Calculated properties

Formula & Space group & Case & Method & V/N [Å3/atom] & measured \\
\hline
monoclinic CsZn2I5 & C2 & - & r2SCAN & 43 & - \\
Ca$_{4}$N$_{2}$Se & Cmcm, no. 63 & - & SevenNet-0 (machine-learned potential) & 20 & - \\
Ru4Cu & Immm & +1.2% biaxial strain in the (001) plane & PBEsol & 13 & - \\
CsGeO$_{6}$Br & P312, no. 149 & - & HSE06 & 16 & - \\
Cd4ZnS5 & R3m & - & PET-MAD-S 1.6 (machine-learned potential) & 24 & - \\
NbNi$_{5}$ & C2/m, no. 12 & - & PBEsol & 11 & - \\
InLiO$_{2}$ & P6$_{3}$/mmc, no. 194 & - & AM05 & 14 & - \\
Al$_{5}$Sb$_{3}$Se$_{3}$ & Pmm2, no. 25 & +1.6% [010] uniaxial strain & SevenNet-l3i5 (machine-learned potential) & 30 & - \\
Pt$_{3}$Ag$_{2}$Cu$_{2}$ & C2/m, no. 12 & - & HSE12s & 15 & - \\
delafossite CuGaO$_{2}$ & R-3m, no. 166 & - & PET-MAD-S 1.6 (machine-learned potential) & 11 & volume 11.32 Å³/atom (diffraction) \\
Ge$_{13}$Si$_{3}$ & R3m, no. 160 & - & r2SCAN & 22 & - \\
Ba$_{2}$SnGeO$_{6}$ & P4/mmm, no. 123 & - & HSE06 & 13 & - \\
Lu$_{2}$Sc$_{6}$SbAs$_{7}$ & Imm2, no. 44 & +1% [010] uniaxial strain & PET-MAD-S 1.6 (machine-learned potential) & 22 & - \\
Mn$_{2}$Pt$_{3}$Ni$_{2}$ & R3m, no. 160 & - & PBEsol & 13 & - \\
ScNb$_{2}$In$_{3}$ & Cmmm, no. 65 & - & PET-MAD-S 1.6 (machine-learned potential) & 20 & - \\
BaLa2Nb2O9 & I4/mmm & +1% uniaxial strain along [100] & r2SCAN & 14 & - \\
Nb$_{2}$TiN$_{3}$ & Immm, no. 71 & (100) biaxial strain, ε = +1.5% & r2SCAN+D3(BJ) & 10 & - \\
MgHg$_{2}$Zn$_{2}$Te$_{5}$ & C222$_{1}$, no. 20 & - & PET-OMat-S (machine-learned potential) & 33 & - \\
V$_{3}$Cr$_{5}$ & P4/mmm, no. 123 & - & BEEF-vdW & 12 & - \\
Y4Pt4GaSn & P4/mbm & - & r2SCAN & 22 & - \\
VPd3 & Fmmm & -1% biaxial strain in the (001) plane & PET-OMat-S (machine-learned potential) & 15 & unstrained VPd3 (I4/mmm): volume 14.34 Å³/atom (diffraction) \\
Cd$_{2}$YPt & Cmcm, no. 63 & - & r2SCAN+SOC & 22 & - \\
InSc$_{3}$O$_{6}$ & Cm, no. 8 & - & TPSS & 13 & - \\
C5F2BrI2N & P21/c & - & HSE06+D3(BJ) & 20 & - \\